We ran r²SCAN on FeCo2Si3 [P212121] and found that its volume per atom is 10.8 Å³ per atom. We ran HSE06 on AgAl5S8 [F-43m] and found that its volume per atom is 18.5 Å³ per atom. We ran r2SCAN+D4 on Bi6MoO9Cl6 [P21/m] and found that its volume per atom is 17.7 Å³ per atom. We ran r2SCAN+rVV10 on GdCuHg16Be2Se20 [P-4] and found that its volume per atom is 27.3 Å³ per atom. We ran r²SCAN on Sr2PtGa3 [P-6m2] and found that its volume per atom is 25.1 Å³ per atom. We ran r²SCAN on Ba4BeO5 [P21] and found that its volume per atom is 18.9 Å³ per atom. When Ti3N2 [C2/m] is calculated with r²SCAN, the volume per atom is 11.3 Å³ per atom. We ran r²SCAN on NaRuO3 [Pnma] and found that its volume per atom is 10.6 Å³ per atom. When Cs2Ba4Sc20Hf2Ge6N17 [I4/mmm] is calculated with r²SCAN, the volume per atom is 17.8 Å³ per atom. We ran r²SCAN on Ca3CdO4 [P2/c] and found that its volume per atom is 13.5 Å³ per atom. When Y7H2O7F5 [C2/m] is calculated with r²SCAN, the volume per atom is 13.0 Å³ per atom. We ran r2SCANh on Y8AgIn7O24 [P-1] and found that its volume per atom is 12.9 Å³ per atom. We ran r²SCAN on CsLuAu2Sb2 [P63/mmc] and found that its volume per atom is 30.0 Å³ per atom. We ran r²SCAN on Pt2CuGa [Pmmn] and found that its volume per atom is 14.0 Å³ per atom. We ran r²SCAN on Sc2Fe2RuAl [Cmcm] and found that its volume per atom is 15.7 Å³ per atom. When Li2CaLuMgAlN4 [P21/c] is calculated with r²SCAN, the volume per atom is 11.3 Å³ per atom. When MnRh5Al2 [P4/mmm] is calculated with r²SCAN, the volume per atom is 13.6 Å³ per atom. We ran r²SCAN on cubic K2SiF6 [Fm-3m] and found that its volume per atom is 14.4 Å³ per atom. Experimentally, it has a volume of 14.95 Å³/atom (298 K, diffraction). When InSb2Se [P-1] is calculated with r2SCAN+rVV10, the volume per atom is 32.8 Å³ per atom. We ran r²SCAN on K2Sc6Se9 [P-31m] and found that its volume per atom is 25.4 Å³ per atom. When ErAgSn [P63mc] is calculated with r²SCAN, the volume per atom is 23.2 Å³ per atom. We ran GGA-PBEsol on KTi6N8 [P21/m] and found that its volume per atom is 11.8 Å³ per atom. We ran r²SCAN on Ag2Nb2O7 [R3m] and found that its volume per atom is 12.8 Å³ per atom. When Sr4CuO2(O2)3 [Cc] is calculated with r2SCAN+U+rVV10, the volume per atom is 14.0 Å³ per atom.